Simulation summary

SiSn (P-6m2), +1.6% biaxial strain in the (0001) plane | B3PW91 | mean atomic volume 27.9 Å³ per atom
orthorhombic CsBa2TaO5 (Immm) | DD-RSH-CAM | calculated minimum vertical band gap 6.079 eV
MgCdTeS (Cm) | r²SCAN | highest Gamma-point phonon wavenumber of the calculated cell 337.5 cm^-1 | mixing energy relative to MgCdS2 and MgCdTe2 in the Cm structure 12.62 meV atom⁻¹
orthorhombic Sr2Au2ZnSi5 (Amm2), uniaxial strain ∥ [100]: -1% | r²SCAN | longest Zn bond length in the first coordination shell 2.608 Å | average Poisson strain 0.306 %
Cd4MgSeTe4 (R3m) | PBEsol | mean atomic volume 32.7 Å³ per atom
K3BrCl2F6 (C2/m) | r²SCAN | mean atomic volume 21.7 Å³ per atom
K3H2F (I4/mmm) | PBEsol (remark: without LO-TO splitting) | maximum zone-center phonon frequency (no LO-TO splitting) 721 cm^-1
HfW2C2 (Immm) | r²SCAN | density of states within about 0.2 eV of the Fermi energy 0.501 states/eV per atom
Sr4ZnIn (P4/mmm) | PBEsol | formation energy -0.22 eV atom⁻¹
Zr2TiPt (P4/mmm), on the lattice of Zr2TiNi | PET-OMAD-S (machine-learned potential) | lowest zone-center optical phonon frequency (negative if imaginary) 118.0 cm^-1
C5N4 (R3c), at 1.5 GPa | HSE06+D3 | unit cell dimension a 8.566 Å | c-axis lattice parameter 11.22 Å | D_calc 1.622 g/cm^3 | avg. NN distance rNN 1.183 Å | minimum first-shell coordination distance d_min of C 1.146 Å | longest C bond length in the first coordination shell 1.476 Å [lab value: C5N4 (R3c) at ambient pressure: a = 9.062, c = 11.625 Å]
hexagonal HfNbP (P-62m) | PET-MAD-S 1.6 (machine-learned potential) | K0 168 GPa
trigonal CaZn5P4 (P-3m1) | r²SCAN | formation energy -0.48 eV atom⁻¹
cubic Ru2AlSi (Fm-3m), under uniaxial strain of +1% in the [110] direction, other dimensions fixed | r²SCAN | lowest zone-center optical phonon frequency (negative if imaginary) 196.8 cm^-1
RbNaCdSe2 (I-4m2) | TPSS | direction-averaged hole mass mh (harmonic mean) 0.586 m_e
orthorhombic YAl2B2N5 (Imm2) | DSH | calculated minimum vertical band gap 2.836 eV
orthorhombic Ca2ZnNi2 (Immm), (100) in-plane biaxial strain of +1.6%, no out-of-plane cell relaxation | LDA | density of states within about 0.2 eV of the Fermi energy 0.520 states/eV per atom
cubic Co3Si (Pm-3m), ε_biax = +1.5% in the (111) plane | HISS | net magnetization 1.23 μB/atom
orthorhombic HfTa2Ge2Si4 (C222) | PBEsol | mean atomic volume 15.2 Å³ per atom
CaCu5-type SrPt5 | r²SCAN | lowest zone-center optical phonon frequency (negative if imaginary) 63.54 cm^-1 | phonon-limited basal-plane resistivity at 300 K 19.69 μΩ-cm | ρph(300 K) along c 13.63 μΩ-cm | electron-phonon coupling parameter 0.319 | mean free path of electrons at 300 K 8.165 nm
rhombohedral CaB2SiO6 (R-3) | r²SCAN | unit cell dimension a 4.616 Å | c-axis lattice parameter 15.31 Å | D_calc 3.275 g/cm^3 | avg. NN distance rNN 1.516 Å | minimum first-shell coordination distance d_min of Si 1.787 Å | longest Si bond length in the first coordination shell 1.787 Å
Na2PbHgCl6 (R3) | PBEsol | Debye temperature from elastic constants 150.7 K
orthorhombic Sr2NiAu3Zn4 (Amm2) | HSE06 | formation energy -0.41 eV atom⁻¹
triclinic Ag2SnGeAs2 (P1) | HSE06 | calculated band gap 0.00 eV
tetragonal CaMgSi2P4 (I-4) | HSE12 | calculated band gap 2.18 eV
rhombohedral BaMg2Cu (R3m) | PBEsol | mean atomic volume 28.0 Å³ per atom
cubic MgTiRhAl (F-43m) | PET-OMAD-S+D3(BJ) (machine-learned potential) | arithmetic mean of the Voigt and Reuss shear moduli 62.00 GPa | polycrystalline Young's modulus (Hill) 162.3 GPa | elastic stiffness coefficient c11 182.1 GPa | elastic stiffness coefficient c12 121.5 GPa | elastic stiffness coefficient c44 99.74 GPa | Poisson's ratio (Voigt–Reuss–Hill average) 0.309
tetragonal YBiV2O8 (I-4m2) | r²SCAN | polycrystalline transverse sound velocity 2.919 km/s | Debye temperature from elastic constants 406.6 K
trigonal ZrSn2S3Se3 (P3m1) | r2SCAN+D3(BJ) | mean atomic volume 24.3 Å³ per atom
Ba2Ag6SnPb (Amm2) | r²SCAN | density of states within about 0.4 eV of the Fermi energy 0.417 states/eV per atom | highest Gamma-point phonon wavenumber of the calculated cell 165.8 cm^-1
rhombohedral Li2HfCl6 (lithium hafnium chloride) (R-3) | r2SCAN+rVV10 | formation energy -2.18 eV atom⁻¹
SrC6 (R-3m) | LDA | mean atomic volume 11.0 Å³ per atom